First-principles data

## ordered BeMgS$_{0.5}$Te$_{1.5}$ (P$\bar{4}$m2)
MACE-MPA-0 (machine-learned potential) results
atomic volume: 25.6 Å³/atom

## Fe-Ga compound Fe$_{5}$Ga (Cmmm), biaxially strained by -0.8% in the (001) plane
DFT-PBEsol results
atomic volume: 11.3 Å³/atom

## CuAlSnSe4 (I-4), +1% biaxial strain in the (001) plane
DFT (LDA) results
atomic volume: 23.8 Å³/atom

## hafnium tantalum gallium carbide HfTaGaC (P$\bar{3}$m1), biaxially strained by +1% in the (11$\bar{2}$0) plane
DFT-PBEsol results
atomic volume: 15.1 Å³/atom

## Al4S2Te3Se (P1)
SCAN+rVV10 results
atomic volume: 27.6 Å³/atom

## ScZn5 (F-43m)
DFT-HSE06 results
atomic volume: 16.3 Å³/atom

## MoPt (P4/mmm)
DFT-HSE06 results
atomic volume: 14.9 Å³/atom

## Cs$_{3}$HgRb$_{3}$Te$_{3}$Zn$_{2}$ (Imm2)
PET-OMat-S (machine-learned potential) results
atomic volume: 44.3 Å³/atom

## N$_{2}$SeTh$_{2}$ (P$\bar{3}$m1), uniaxial strain ε = +2% along [1$\bar{1}$00]
DFT-PBEsol results
atomic volume: 19.9 Å³/atom

## AuFRaSe (P4/nmm), biaxially strained by -1% in the (110) plane
PET-MAD-S 1.6 (machine-learned potential) results
atomic volume: 24.1 Å³/atom

## η-AuSn$_{4}$ (Ccce), uniaxial strain ε = +1.6% along [001]
r²SCAN+SOC results
atomic volume: 25.6 Å³/atom
experiment: unstrained AuSn4 (Aea2): volume 24.84 Å³/atom (diffraction)

## ordered AgAlS$_{0.5}$Se$_{1.5}$ (C2), uniaxial strain ε = +3.6% along [100]
PET-OMAD-S (machine-learned potential) results
atomic volume: 23.3 Å³/atom

## HIRb$_{2}$ (P4/mmm)
DFT-r2SCAN results
atomic volume: 44.0 Å³/atom

## Nb-Pt compound NbPt$_{2}$ (I4/mmm)
r²SCAN-L results
atomic volume: 16.5 Å³/atom
experiment: NbPt2 (Immm): volume 15.60 Å³/atom (diffraction)

## Cd-Zr-Zn compound Cd$_{2}$Zr$_{2}$Zn (I4/mmm)
DFT (LDA) results
atomic volume: 18.8 Å³/atom

## Zn4Si (Cmmm)
DFT-PBEsol results
atomic volume: 15.6 Å³/atom

## ordered W$_{0.5}$Mo$_{0.5}$Si$_{2}$ (P4/mmm)
DFT (LDA) results
atomic volume: 13.1 Å³/atom

## Rb-Cu-Bi compound Rb$_{2}$CuBi (Cmcm)
DFT-r2SCAN results
atomic volume: 38.1 Å³/atom

## TiTa2Si2C5 (P3m1)
r²SCAN-L results
atomic volume: 12.4 Å³/atom

## SSeZr (P3m1), at 3 gigapascals
GFN1-xTB (tight binding) results
remark: doubtful: it relaxed to a cell whose proportions differ from the given one's by over 8%
atomic volume: 21.7 Å³/atom

## F$_{2}$FeO$_{2}$Sr$_{2}$ (I4/mmm), uniaxial strain ε = -3.6% along [110]
PET-OMat-S (machine-learned potential) results
atomic volume: 15.0 Å³/atom

## CsErTe2 (R-3m)
DFT-PBEsol results
remark: not the ground state
atomic volume: 37.8 Å³/atom

## ordered Mg$_{0.5}$Zn$_{0.5}$Te (P$\bar{4}$m2), uniaxial strain ε = -1.2% along [001]
DFT (LDA) results
atomic volume: 29.5 Å³/atom

## ilmenite-type O$_{3}$SiZn, at 10 gigapascals
DFT-r2SCAN results
atomic volume: 8.6 Å³/atom
experiment: O3SiZn (C2/c) at ambient pressure: volume 11.05 Å³/atom (diffraction)

## barium zinc phosphide BaZn$_{2}$P$_{2}$ (Fmmm)
DFT-HSE06 results
atomic volume: 20.7 Å³/atom
experiment: BaZn2P2 (I4/mmm): volume 21.37 Å³/atom (diffraction)

## ordered Cs$_{0.5}$Na$_{0.5}$MgSb (P4mm)
PET-OMat-S (machine-learned potential) results
atomic volume: 35.2 Å³/atom

## ScAuAg (I4mm), -1% uniaxial strain along [110]
PET-MAD-S 1.6 (machine-learned potential) results
atomic volume: 18.4 Å³/atom

## lanthanum rhodium telluride LaRhTe (F$\bar{4}$3m)
DFT (LDA) results
atomic volume: 24.2 Å³/atom

## V-Cr-W compound V$_{3}$Cr$_{2}$W$_{7}$ (Immm)
DFT-r2SCAN results
atomic volume: 14.4 Å³/atom

## As$_{2}$In$_{4}$NP (R3m)
DFT (LDA) results
atomic volume: 23.6 Å³/atom

## C15 TaV$_{2}$, uniaxial strain ε = -1% along [110]
DFT-r2SCAN results
atomic volume: 14.9 Å³/atom
experiment: unstrained TaV2 (Fd-3m): volume 15.29 Å³/atom (diffraction)

## Al$_{3}$AsInN$_{3}$ (Pm)
PET-OMAD-S (machine-learned potential) results
atomic volume: 14.0 Å³/atom